Compound	Symmetry	Case	Functional	Remark	Result	measured
zincospiroffite (Zn2Te3O8)	-	-	strained cells' stresses (r²SCAN)	-	longitudinal modulus, as AMSET was given it 75 GPa	-
ordered Sr0.75Ca0.25SnO3	Pm, No. 6	-	r²SCAN with the gap of HSE06, with independent particles	-	film's extinction coefficient k at 248 nm 0.26; film's refractive index n at 248 nm 2.17	-
stannite-type copper magnesium tin sulfide	-	-	TASK	-	calculated excess of the least direct gap over the band gap in TASK 0.00 eV	-
HgGa4As4S	I-4, No. 82	-	G0W0 from r²SCAN (with r²SCAN's spin-orbit coupling added)	-	calculated least direct gap by G0W0 with spin-orbit coupling 0.91 eV; calculated excess of the least direct gap over the band gap by G0W0 with spin-orbit coupling 0.00 eV	-
delafossite copper gallium oxide	R-3m, No. 166	-	HSE06	-	calculated least direct gap 3.82 eV; calculated band gap with spin-orbit coupling 2.45 eV	band gap = 2.55 eV (powder, optical absorption); CuGaO2 (Pna21): optical gap = 1.47 eV (at an unstated temperature, by diffuse reflectance, on a powder)
2H-SnS2	P-3m1	-	r²SCAN+rVV10	-	lattice thermal conductivity in r2SCAN with dispersion forces at 300 K in the best direction 16.2 W/(m K)	-
MgHg2Te3	Cc, No. 9	-	Boltzmann equation in r²SCAN	-	ratio of the best direction's lattice thermal conductivity to the worst's at 300 K by the Boltzmann equation in r2SCAN 1.18; lattice thermal conductivity in its worst direction at 300 K by the Boltzmann equation in r2SCAN 0.51 W/(m K); mean width of the phonons, as a share of their frequency, at 300 K by the Boltzmann equation in r2SCAN 7.07 %; mean lattice thermal conductivity in r2SCAN at 300 K 0.54 W/(m K)	-
TiVMoSe4	Cm, No. 8	-	r2SCAN	-	formation energy -0.99 eV per atom	-
Ca3Al2Si2	Immm, No. 71	-	r2SCAN	-	formation energy -0.50 eV per atom	-
ZnAlCrO4	P4_122, No. 91	temperature: 300	Boltzmann equation in r²SCAN+U	without scattering by spins	mean lattice thermal conductivity in r2SCAN+U at 300 K 30.71 W/(m K); lattice thermal conductivity in its worst direction at 300 K by the Boltzmann equation in r2SCAN+U 30.55 W/(m K); ratio of the best direction's lattice thermal conductivity to the worst's at 300 K by the Boltzmann equation in r2SCAN+U 1.01	-
Cd2ZnSe2S	Imm2, No. 44	(100) surface	r2SCAN	-	surface energy 0.37 J/m²	-
Sc2TeO6	P321	-	an optimally tuned hybrid (PBE-based, with a spin-orbit correction)	-	calculated excess of the least direct gap over the band gap, by the optimally tuned hybrid 0.11 eV	-
Ag4HgGe2S7	Cc, No. 9	-	r2SCAN	-	magnetic moment 0.00 μB per atom	-
Ti3GeN2	P6_3/mmc, No. 194	-	r2SCAN	-	spread of the superconducting gap over the Fermi surface in r2SCAN, with any correction for spin-orbit coupling 54 %; London penetration depth without defects in r2SCAN, with any correction for spin-orbit coupling 67 nm; coherence length without defects in r2SCAN, with any correction for spin-orbit coupling 108 nm; product of λ and the phonons' mean square energy in r2SCAN, with any correction for spin-orbit coupling 857 meV²; logarithmic mean energy of the phonons that couple 31.3 meV	-
Cu3Au-type HfIr3	-	-	r2SCAN	-	volume 15.3 Å³ per atom	volume = 15.23 Å³/atom (diffraction)
Er2GeSi2	Immm, No. 71	(010) surface	r2SCAN	-	surface energy 0.92 J/m²	-